## tetragonal Rh4SbZn3 (#139), substitutional lead on the antimony site, site fraction 1/4
r2SCAN results
lattice constant a: 4.332 Å
lattice constant c: 12.11 Å
mean distance from the doped site to its 8 nearest neighbours: 2.704 Å
change in volume per atom: 0.629 %

## rhombohedral InNi2Y (#166)
r2SCAN results
lattice constant a: 4.399 Å
lattice constant c: 12.85 Å
density: 7.431 g/cm³
mean distance to the nearest neighbour: 2.620 Å
shortest distance between two atoms: 2.597 Å

## monoclinic Pd2Si3Y3 (#11), substitutional hafnium on the yttrium site (15-fold site), site fraction 1/12
r2SCAN results
lattice constant a: 4.251 Å
lattice constant b: 14.07 Å
lattice constant c: 5.600 Å
mean distance from the doped site to its 15 nearest neighbours: 3.239 Å
change in volume per atom: -1.404 %

## tetragonal AgAs2Ce (#129)
PBEsol results
lattice constant a: 4.034 Å
lattice constant c: 9.972 Å
density: 8.144 g/cm³
mean distance to the nearest neighbour: 2.829 Å
shortest distance between two atoms: 2.738 Å
lab value: a = 4.078, c = 10.526 Å (diffraction)

## Y3Sc2In2N7 (Imm2), Sn substituting for In (site 2 of 2), 1 in 4
r2SCAN results
lattice constant a: 3.320 Å
lattice constant b: 4.756 Å
lattice constant c: 23.20 Å
mean distance from the doped site to its 6 nearest neighbours: 2.250 Å
change in volume per atom: -0.612 %

## tetragonal AgPt8 (#139)
r2SCAN results
lattice constant a: 10.17 Å
lattice constant c: 2.722 Å

## hexagonal As2Ca3P (#189)
r2SCAN results
lattice constant a: 7.772 Å
lattice constant c: 5.865 Å

## monoclinic AsBi2La4N2 (#12)
r2SCAN results
lattice constant a: 16.43 Å
lattice constant b: 4.225 Å
lattice constant c: 9.264 Å
density: 6.332 g/cm³
mean distance to the nearest neighbour: 2.514 Å
β of the conventional cell: 118.6 °

## π-Al9FeMg3Si5
r2SCAN results
lattice constant a: 6.589 Å
lattice constant c: 7.832 Å
lab value: a = 6.64, c = 7.92 Å (diffraction)

## tetragonal GaInSrZn2 (#107)
r2SCAN results
lattice constant a: 4.423 Å
lattice constant c: 11.29 Å

## rhombohedral Cl6SnSrTl2 (#146), substitutional cadmium on the thallium site (site 2 of 2), site fraction 1/8
PBEsol results
lattice constant a: 7.637 Å
lattice constant c: 18.95 Å
mean distance from the doped site to its 6 nearest neighbours: 2.999 Å
change in volume per atom: -1.033 %

## Cd2SnO4 (Pbam), Ru substituting for Sn, 1 in 4
r2SCAN results
lattice constant a: 5.567 Å
lattice constant b: 9.898 Å
lattice constant c: 3.189 Å
mean distance from the doped site to its 6 nearest neighbours: 2.023 Å
change in volume per atom: -1.042 %

## monoclinic Ge3PdPt7Si5 (#6)
r2SCAN results
lattice constant a: 8.297 Å
lattice constant b: 3.617 Å
lattice constant c: 8.312 Å

## Zr2TaSe6 (P-1), Sb substituting for Se (next to 2 Ta and 1 Zr), 1 in 24
r²SCAN+D3(BJ) results
lattice constant a: 3.680 Å
lattice constant b: 7.709 Å
lattice constant c: 8.474 Å
mean distance from the doped site to its 3 nearest neighbours: 2.807 Å
change in volume per atom: 1.198 %

## tetragonal Al2CoHf2Ir2Ni (#115), substitutional gallium on the aluminum site, x_Ga = 25%
PBEsol results
lattice constant a: 4.362 Å
lattice constant c: 6.143 Å
mean distance from the doped site to its 8 nearest neighbours: 2.691 Å
change in volume per atom: -0.035 %

## triclinic Cs2H2S4Th (#2)
r2SCAN results
lattice constant a: 4.148 Å
lattice constant b: 7.663 Å
lattice constant c: 9.214 Å